- ordered CdS$_{0.25}$Se$_{0.5}$Te$_{0.25}$ (P$\bar{4}$m2), +1% [001] uniaxial strain, lateral dimensions fixed: HSE06 hybrid DFT theoretical band gap 1.31 eV
- Pb$_{4}$Hf$_{3}$O$_{10}$ (I4/mmm): MACE-MPA-0 (machine-learned potential) volume 15.0 Å³/atom
- CBr2Se4 (Pna21): rMS-RPBEl theoretical smallest direct gap 1.799 eV
- ordered CuI$_{0.75}$Cl$_{0.25}$ (P$\bar{4}$3m), -1.5% (001) biaxial strain: optB88-vdW mean electron mass 0.17 m_e
- LiYO2 (P4/nmm): DD-PBE0 theoretical band gap 3.68 eV
- MgHg$_{2}$Zn$_{3}$S$_{6}$ (Cm): PET-OMAD-S (machine-learned potential) (remark: without LO-TO splitting) top optical phonon 367 cm-1
- UWB$_{4}$ (Cmmm), +2% (001) biaxial strain: PET-OMat-S (machine-learned potential) energy relative to the unstrained cell 10.31 meV/atom, mean in-plane stress, positive in tension 7.665 GPa
- Ru2As3P (Pm): HSE06 hybrid DFT theoretical smallest direct gap 1.589 eV
- Ga$_{3}$BNAs$_{3}$ (Cm): MS0 density of states within about 0.2 eV of the Fermi level 0.060 states/eV per atom
- ordered W$_{0.25}$Mo$_{0.75}$S$_{0.5}$Te$_{1.5}$ (Imm2), (010) plane strained biaxially by +1.5%, remaining dimensions unchanged: MS2 hole mass (harmonic mean over directions) 1.315 m_e
- ordered Hf$_{0.75}$Ti$_{0.25}$O$_{2}$ (P$\bar{4}$m2), lattice fixed to that of Hf$_{3}$ZrO$_{8}$: SCAN theoretical band gap 2.52 eV
- Cs2Cu2HfSe4 (P2), C222 order with 100% unlike pairs: DFT (PBEsol) (remark: doubtful: it relaxed to a cell whose proportions differ from the given one's by over 8%) volume 27.3 Å³/atom
- Na$_{2}$MnF$_{6}$ (P$\bar{3}$1m), ↑↓↑↓ spin stacking of (10$\bar{1}$0) planes: DFT-LDA largest spin moment on one atom 2.817 μB
- MgNi$_{2}$O$_{5}$ (Cmcm), ↑↓↑↓ spin stacking of (110) planes: vdW-DF density of states within about 0.4 eV of the Fermi level 0.454 states/eV per atom, largest spin moment on one atom 0.954 μB
- C$_{18}$H$_{10}$F$_{3}$NO$_{6}$S$_{4}$ (P$\bar{1}$), at 2 GPa: HSE06+D3(BJ) (remark: doubtful: the cell isn't fully relaxed) theoretical smallest direct gap 1.764 eV
- La$_{2}$NiAlO$_{6}$ (R$\bar{3}$): HSE06 hybrid DFT net moment 0.10 μB/atom
- AlBPSb (Pm), (001) plane strained biaxially by -3%, remaining dimensions unchanged: r2SCAN meta-GGA reflectance at 589 nm 32.76 %, refractive index at 589 nm 3.651, extinction coefficient at 589 nm 0.296, refractive index at 193 nm 1.636, extinction coefficient at 193 nm 2.899
- Pt3Ni2CuAl6 (Cmmm), -1.5% biaxial strain in the (001) plane: DFT (PBEsol) density of states within about 0.4 eV of the Fermi level 0.363 states/eV per atom, energy relative to the unstrained cell 1.224 meV/atom, mean in-plane stress, positive in tension -0.666 GPa
- AlGaO$_{3}$ (C2/c): DFT (PBEsol) hole mass (harmonic mean over directions) 1.997 m_e
- ordered Mg$_{0.125}$Hg$_{0.875}$O (Cm): DFT (PBEsol) energy of formation -0.55 eV/atom
- Li$_{6}$MoO$_{6}$ (R$\bar{3}$): DFT-LDA mean electron mass 1.76 m_e
- VW$_{3}$ (Immm), -1.6% (010) biaxial strain: r2SCAN meta-GGA volume 15.0 Å³/atom
- C$_{5}$H$_{12}$Cl$_{2}$N$_{4}$OZn (P$\bar{1}$): rVV10 volume 10.3 Å³/atom; vs measured: volume = 11.14 Å³/atom (100 K, diffraction)
- ZrPo (P6$_{3}$/mmc): rev-vdW-DF2 energy of formation -0.24 eV/atom